DFT results

At the PBE level, the (110) face of NiCu3 [Pmmm] (film thickness 4.2 Å) shows a calculated electronic band gap of 0.00 eV. Experimentally, bulk Cu0.75Ni0.25 (alloy, Fm-3m) has a band gap of 0 eV (metallic, no gap).

At the B3LYP+D3(BJ) level, the (11-20) face of delafossite copper gallium oxide (film thickness 5.9 Å) shows a calculated electronic band gap of 2.49 eV. Measurements on bulk CuGaO2 (R-3m) find a band gap of 2.55 eV (powder, optical absorption).

At the PBEsol level, the (11-20) face of Ni2AuAlSb2 [R3m] (film thickness 8.3 Å) shows a calculated electronic band gap of 0.00 eV.

At the r2SCAN level, the (100) surface of ZrGa3 [I4/mmm] (3.9 Å film) shows a calculated electronic band gap of 0.00 eV.

According to PBE+U, a nanosheet of SnCuO2 [P4mm] (layer number N = 1) has a calculated electronic band gap of 0.00 eV.

At the LAK level, the (001) face of rock salt lithium chloride (film thickness 12.8 Å) shows a calculated electronic band gap of 6.79 eV. Measurements on bulk LiCl (Fm-3m) find a band gap of 9.5 eV (approximate, exciton absorption not clearly separated, optical absorption).

According to PBE, the (101) surface of W2B [I4/mcm] (5.4 Å film) has a calculated electronic band gap of 0.00 eV. Experiment gives bulk W2B (I4/mcm) a band gap of 0 eV (a metal, no gap).

According to GW (G0W0 from PBEsol), aluminum arsenide has a calculated electronic band gap of 1.92 eV. As measured, it has a band gap of 2.16 eV (298 K).

At the LDA level, the (110) face of NbMo [I41/amd] (film thickness 4.5 Å) shows a calculated electronic band gap of 0.00 eV.

At the PBE0@PBE level, AlGa4P4Sb [Cm] shows a calculated electronic band gap of 2.02 eV.

According to PBE+D3(BJ), Bi2As2Se3Te3 [Pm] (remark: doubtful: the gap is so narrow that the bands may be crossed or inverted) has a calculated electronic band gap of 0.12 eV.

According to PBE, a (010)-oriented slab of ordered Ba0.5Sr0.5 (roughly 13 Å in thickness, a {110} face of the cubic parent, outermost barium substituted with lanthanum) has a calculated electronic band gap of 0.00 eV.